Simulation summary

r2SCAN meta-GGA run on orthorhombic CeTmRu (010) [Pnma, #62] finished: electron work function = 3.13 eV
HSE06 hybrid DFT run on trigonal CaMgZnN2 [P3m1, #156] finished: calculated bandgap energy = 2.39 eV; vs lab value: CaMgZnN2 (alloy, P-3m1): band gap = 2.45 eV (300 K, band-to-band photoluminescence peak)
r2SCAN meta-GGA run on orthorhombic Gd3Zn11 [Immm, #71] finished: formation energy per atom = -0.36 eV/atom
r2SCAN+rVV10 run on orthorhombic CdZn4Te4Se [Imm2, #44], Ag_i (remark: may include the filling of a band) finished: Ag–host binding energy for a single guest atom = -2.32 eV
r2SCAN, against HSE06's band edges run on rhombohedral ZnIn2SnO6 [R3, #146], Ni_In finished: donor level below the CBM = 1.24 eV, acceptor ionization energy = 1.98 eV, distance of the deepest charge transition level from the closer band edge = 1.24 eV
r2SCAN meta-GGA run on Ba2TmBiO6 [R-3] finished: volume = 15.5 A^3/atom
r2SCAN meta-GGA run on tetragonal Nb3B2 (100) [P4/mbm, #127] finished: surface formation energy = 3.29 J/m²
r2SCAN meta-GGA run on orthorhombic BaMg40Zn7N32 (121) [Imm2, #44] (remark: perhaps lowered by a distortion) finished: surface formation energy = 1.23 J/m²
r2SCAN meta-GGA run on CaAu2Si [P21/c], (010) surface (remark: perhaps lowered by a distortion) finished: surface formation energy = 0.87 J/m²
r2SCANh run on Pr2PdO4 [Cmce] finished: formation energy per atom = -2.77 eV/atom
the study of adsorption in HSE06 (starting from r2SCAN's structures) run on tetragonal Nd2Cu3Ga5 (112) [P-4m2, #115] finished: S adsorption energy (HSE06) = -1.715 eV
HSE06 hybrid DFT run on rhombohedral La4Zr3O12 [R-3, #148] finished: calculated smallest direct band-gap energy Eg,dir = 5.55 eV
r2SCAN+rVV10 run on tetragonal Ba3Sc2O6 [I4/mmm, #139] finished: bulk elastic modulus = 106 GPa
DFT (PBEsol) run on Mn5Si3-type Nb5Si3 (10-11) finished: surface formation energy = 2.53 J/m²
DFT (PBEsol) run on hexagonal Ti2HgN [P6_3/mmc, #194] finished: formation energy per atom = -1.18 eV/atom
r2SCAN+U run on rhombohedral LaFeO3 [R-3c] finished: maximum local moment m_max = 3.92 Bohr magnetons, net magnetization = 0.00 T, ferromagnetic stabilization energy relative to the lowest competing magnetic order = -253 meV per magnetic atom; vs lab value: LaFeO3 (orthoferrite (perovskite), Pnma): saturation magnetisation = 0.00829 T (298 K, weak net moment of canted antiferromagnet); LaFeO3 (orthorhombic perovskite, Pnma): ordered moment = 4.6 μB (for Fe)
HSE06+D3 run on orthorhombic ZnGaAsS [Pca2_1, #29] finished: calculated smallest direct band-gap energy Eg,dir = 2.49 eV, calculated SOC-corrected band gap = 2.42 eV, volumetric mass density = 4.87 g/cm³, signed distance to the hull of all other phases (positive above) = 48 meV/atom
r2SCAN, against HSE06's band edges run on β-Ga2O3, Co_Ga finished: donor level below the CBM = 2.77 eV, acceptor ionization energy = 3.20 eV, distance of the deepest charge transition level from the closer band edge = 1.41 eV, defect luminescence band maximum = 2.12 eV, defect capture barrier Eb (classical) = 1.75 eV
r2SCAN meta-GGA run on Zn3SeS2 [Imm2], (100) surface finished: E_vac − E_VBM = 6.19 eV
the study of a defect (r2SCAN+rVV10, against HSE06's band edges) run on cubic La3Cu3Bi4 [I-43d, #220], Fe_i finished: defect formation energy for a midgap Fermi level, minimized over the allowed atomic chemical potentials = 2.81 eV, energy to form the interstitial from its elemental reservoir at a mid-gap Fermi level = 2.81 eV
r2SCAN+rVV10 run on trigonal GaSiS3 [P-31m, #162] finished: shear elastic modulus = 21 GPa, Young's modulus of elasticity = 54 GPa
r2SCAN+rVV10 run on orthorhombic MgCd3Se4 (110) [Pmn2_1, #31] finished: surface formation energy = 0.46 J/m²
r2SCAN meta-GGA run on tetragonal MnCo3Ga4 [P4/mmm, #123] finished: elongation of the equilibrium crystal habit = 1, particle flatness (Wulff model) = 1.04, weighted surface energy γ̄ (Wulff shape) = 1.443 J/m², E_f of a 5 nm nanoparticle = -0.036 eV/atom, Wulff crystal sphericity = 0.92
BEEF-vdW, on RPBE's structures run on Mn2GaC MAX phase [P63/mmc], (10-10) surface finished: energy of adsorption Ead of hydrogen at the BEEF-vdW level = 0.03 eV
derived from HSE06, and from the study of doping limits (r2SCAN, against HSE06's band edges) run on delafossite CuAlO2 [R-3m, #166] finished: separation of the n-type and p-type Fermi-level pinning energies = 3.70 eV
r2SCAN meta-GGA run on orthorhombic ZnSnN2 [Pna2_1, #33] finished: formation energy per atom = -0.09 eV/atom
r2SCAN+rVV10 run on tetragonal Hf2SiAsTe2 [P-4m2, #115] finished: shear elastic modulus = 37 GPa, Young's modulus of elasticity = 89 GPa
r2SCAN+rVV10 run on rhombohedral CuUF6 [R-3, #148] finished: maximum local moment m_max = 1.15 Bohr magnetons, net magnetization = 0.10 T, ferromagnetic stabilization energy relative to the lowest competing magnetic order = 13 meV per magnetic atom
r2SCAN meta-GGA run on tetragonal CuMn2O4 [I4_1/amd, #141] finished: formation energy per atom = -1.71 eV/atom
r2SCANh run on tetragonal LaY7V8O32 [I-4, #82] finished: volume = 11.9 A^3/atom
r2SCAN meta-GGA run on orthorhombic Hf3SnN [Cmcm, #63], V_N^{×} finished: change in total cell magnetization due to one vacancy = 0.00 Bohr magnetons
r2SCAN+U run on monoclinic ZnVO(PO4) [C2/c, #15] finished: formation energy per atom = -2.36 eV/atom